vanadium niobium sulfide VNbS4, isolated sheet, +4% in-plane biaxial strain | PBEsol (remark: doubtful) | energy relative to the unstrained structure 30.50 meV per atom | average in-plane stress (tensile positive) 4.574 N/m
rhombohedral Cl1 Ga1 Li1 N1 [R3m] | PBE+D3(BJ) | calculated smallest direct gap 2.371 eV
trigonal lead mercury tin telluride Pb4HgSnTe6 [P-3m1] | PBE | volumetric mass density 7.816 g/cc | mean nearest-neighbor separation 3.211 Å | a-axis length 4.582 Å | lattice parameter c 22.36 Å | avg. NN distance at the Hg site (6 neighbors) 3.140 Å
hexagonal nickel molybdenum silicide Ni6MoSi6 [P6/mmm] | PET-OMat-S (machine-learned potential) | bulk modulus B 194 GPa
orthorhombic Ba1 Ge1 Hg1 Se4 [Ama2], +5.4% shear, axes [001] and [010] | LAK | calculated smallest direct gap 1.794 eV; vs experiment: unstrained Ba1 Ge1 Hg1 Se4 (Ama2): band gap 2.49 eV (powder)
Mo3ReS6Se2 [Cm], +1.5% shear strain between [100] and [010] | r2SCAN+D3(BJ) | average DOS within approximately ±0.4 eV of the Fermi level 0.258 states/eV per atom | energy relative to the unstrained structure 0.267 meV per atom | shearing stress (τ) 0.305 GPa
rhombohedral chromium fluoride CrF3 [R-3c], +3.6% equibiaxial strain in (0001) | SevenNet-l3i5 (machine-learned potential) | average volume per atom 13.3 Å³ per atom
tetragonal C1 N2 Nb2 Zr1 [I4/mmm] | RPBE (remark: doubtful: it includes the strain energy of another functional's geometry) | ΔEf -0.88 eV atom⁻¹
orthorhombic barium strontium zirconium oxide BaSrZr2O6 [Pmm2], +1.5% equibiaxial strain in (001) | PBE | calculated band gap 3.13 eV
Y4PN3 [Pm-3m] | optB88-vdW | Hill shear modulus 98.66 GPa | isotropic Young's modulus in the Voigt–Reuss–Hill (VRH) scheme 235.9 GPa | single-crystal elastic constant C11 276.4 GPa | single-crystal elastic constant C12 55.62 GPa | single-crystal elastic constant C44 91.51 GPa
Ba2AlTaO6 [Fm-3m] | r²SCAN | min. optical phonon freq. at Γ (imag. as negative) 140.6 cm⁻¹
BaSrTi2O6 [Pm], -1.2% biaxial strain in the (001) plane | PBE | longest Ba bond length in the first coordination shell 3.062 Å | lattice strain perpendicular to the (001) planes 2.102 %
monoclinic indium aluminum nitride In3AlN4 [Cm], +1.5% equibiaxial strain in (001) | PBEsol | average volume per atom 14.4 Å³ per atom
tetragonal barium yttrium manganese oxide Ba2YMn3O8 [P4/mmm] | PBE+U | largest local spin magnetic moment μ_spin 4.130 μB
monoclinic Cs1 Lu1 O8 S2 [C2/m], (100) biaxial strain, ε∥ = +1.5%, ε⊥ = 0 | PBE+D3(BJ) (remark: doubtful) | directionally averaged hole effective mass (harmonic mean) 4.254 mₑ
BaMg2V2O8 [R-3] | r²SCAN | net magnetization 0.00 μB/atom
orthorhombic manganese iron nickel phosphide MnFeNi2P2 [Pmn21] | PBEsol | ΔEf -0.59 eV atom⁻¹
hexagonal vanadium selenide VSe [P63/mmc], lattice fixed to that of VP | PBE | mean nearest-neighbor separation 2.395 Å | avg. NN distance at the Se site (6 neighbors) 2.395 Å
NbWS3Se [C2/m], -0.75% biaxial strain in the (100) plane | PBE+D3(BJ) (remark: doubtful) | average DOS within approximately ±0.4 eV of the Fermi level 0.468 states/eV per atom
rhombohedral indium gallium aluminum sulfide In2GaAlS6 [R3], R3 atomic arrangement with 12% mixed pairs | PET-OMat-S (machine-learned potential) | energy relative to the R3 ordering with 75% unlike pairs -0.191 meV per atom
WC-type CrC, -3% equibiaxial strain in (0001) | PBEsol | average volume per atom 7.7 Å³ per atom
monoclinic ruthenium cobalt nickel germanide RuCoNi2Ge4 [Pm] | PBEsol | average volume per atom 13.4 Å³ per atom
cubic double perovskite Sr2AlSbO6 | PBE | average volume per atom 12.1 Å³ per atom
hexagonal zirconium titanium germanide ZrTiGe2 [P-6m2], starting from the P3m1 structure | LDA | average volume per atom 17.9 Å³ per atom